Ca1 Pd3 Sc2 (P4/mmm), on the lattice of CaSc2Ni3 / SevenNet-l3i5 (machine-learned potential) (remark: without LO-TO splitting) / highest optical phonon frequency at Γ 268 1/cm
Pb2 Si1 (P3m1) / PBEsol (remark: without LO-TO splitting) / highest optical phonon frequency at Γ 278 1/cm
Hf1 S6 Sn1 Zr1 (R3), at 1 GPa / r2SCAN+D3(BJ) (remark: without LO-TO splitting) / highest optical phonon frequency at Γ 338 1/cm
Nb1 Pd1 (Pmma) / HSE06 (remark: without LO-TO splitting) / highest optical phonon frequency at Γ 218 1/cm
rutile-type RuO2, +1.5% biaxial strain in the (110) plane / HSE06 (remark: without LO-TO splitting) / highest optical phonon frequency at Γ 708 1/cm; vs observed: unstrained RuO2 (rutile, P42/mnm): highest zone-centre phonon 715 cm⁻¹ (B2g, highest of Raman-active modes only, Raman scattering)
chalcopyrite CdGeAs2 (I-42d), at 2 GPa / PBEsol (remark: without LO-TO splitting) / highest optical phonon frequency at Γ 271 1/cm; vs observed: CdGeAs2 (I-42d) at ambient pressure: highest zone-centre phonon 273.7 cm⁻¹ (room-temperature micro-Raman)
Ti3Ag (Pm-3n), -2% biaxial strain in the (001) plane / r2SCAN (remark: without LO-TO splitting) / highest optical phonon frequency at Γ 311 1/cm
As1 Li3 S1 Se3 (Cm), on the lattice of Li3SbSe3S / HSE06 (remark: without LO-TO splitting) / highest optical phonon frequency at Γ 387 1/cm
Au1 Hf1 Nb1 Ti1 (P4mm) / HSE06 (remark: without LO-TO splitting) / highest optical phonon frequency at Γ 238 1/cm
Bi3 Ga3 In1 P1 (Pmm2), on the lattice of InGa3PSb3 / r2SCAN (remark: without LO-TO splitting) / highest optical phonon frequency at Γ 306 1/cm
Cs2KAc3Te6 (C2/m) / r2SCAN+D3(BJ) (remark: without LO-TO splitting) / highest optical phonon frequency at Γ 122 1/cm
Nb1 P2 Ti1 (R3m) / MACE-MPA-0 (machine-learned potential) (remark: without LO-TO splitting) / highest optical phonon frequency at Γ 340 1/cm
Br4 Ge1 K2 (C2/m), -0.5% biaxial strain in the (001) plane / PBEsol (remark: without LO-TO splitting) / highest optical phonon frequency at Γ 157 1/cm
Cd1 Mg1 S3 Sn1 (P3m1), -0.5% biaxial strain in the (11-20) plane / PET-OMat-S (machine-learned potential) (remark: without LO-TO splitting) / highest optical phonon frequency at Γ 279 1/cm
Co1 Ir3 Ta2 (R-3m) / PBEsol (remark: without LO-TO splitting) / highest optical phonon frequency at Γ 342 1/cm
Cd1 Pb2 Se6 Sn3 (C2/m), on the lattice of Pb2CdSn3S6 / PET-MAD-S 1.6 (machine-learned potential) (remark: without LO-TO splitting) / highest optical phonon frequency at Γ 162 1/cm
ordered W0.25Mo0.75S2 (P-6m2), +2.25% shear strain between [1-100] and [0001] / rVV10 (remark: without LO-TO splitting) / highest optical phonon frequency at Γ 446 1/cm
Al2 As3 Ga4 P3 (P-4m2), +3% uniaxial strain along [100] / PBEsol (remark: without LO-TO splitting) / highest optical phonon frequency at Γ 420 1/cm
K5CuO4 (C2/m) / r2SCAN (remark: without LO-TO splitting) / highest optical phonon frequency at Γ 496 1/cm
Ag1 As1 S2 Tl2 (I-4m2), at 1 GPa / HSE06 (remark: without LO-TO splitting) / highest optical phonon frequency at Γ 272 1/cm
Cs1 Li1 Se1 (P4/nmm) / PET-OMat-S+D3(BJ) (machine-learned potential) (remark: without LO-TO splitting) / highest optical phonon frequency at Γ 344 1/cm
Cu1 In2 Zr1 (P4/mmm), on the lattice of ZrAgIn2 / PBEsol (remark: without LO-TO splitting) / highest optical phonon frequency at Γ 198 1/cm
Zn5Hg3S8 (P3m1) / PET-OMat-S (machine-learned potential) (remark: without LO-TO splitting) / highest optical phonon frequency at Γ 320 1/cm
Ag1 Lu2 Sn1 (Fm-3m) / PBEsol (remark: without LO-TO splitting) / highest optical phonon frequency at Γ 138 1/cm
Ba2SrMg2P4 (C2/m) / r2SCAN (remark: without LO-TO splitting) / highest optical phonon frequency at Γ 393 1/cm
RbLi2As (R-3m) / PET-MAD-S 1.6 (machine-learned potential) (remark: without LO-TO splitting) / highest optical phonon frequency at Γ 443 1/cm
Ga1 Li2 Sc1 Se4 (I-4) / MACE-MPA-0 (machine-learned potential) (remark: without LO-TO splitting) / highest optical phonon frequency at Γ 300 1/cm
Cs2 O4 Te1 (I4/mmm), on the lattice of Rb2TeO4 / PBEsol (remark: without LO-TO splitting) / highest optical phonon frequency at Γ 755 1/cm
C3 Si2 Ti1 (P3m1), on the lattice of TaSi2C3 / PET-OMat-S (machine-learned potential) (remark: without LO-TO splitting) / highest optical phonon frequency at Γ 760 1/cm
Nb5 Zr1 (C2/m) / PBEsol (remark: without LO-TO splitting) / highest optical phonon frequency at Γ 207 1/cm
TiPtNi2 (P4/mmm) / PET-OMat-S (machine-learned potential) (remark: without LO-TO splitting) / highest optical phonon frequency at Γ 232 1/cm
WMoIrAl (F-43m) / MACE-MPA-0 (machine-learned potential) (remark: without LO-TO splitting) / highest optical phonon frequency at Γ 274 1/cm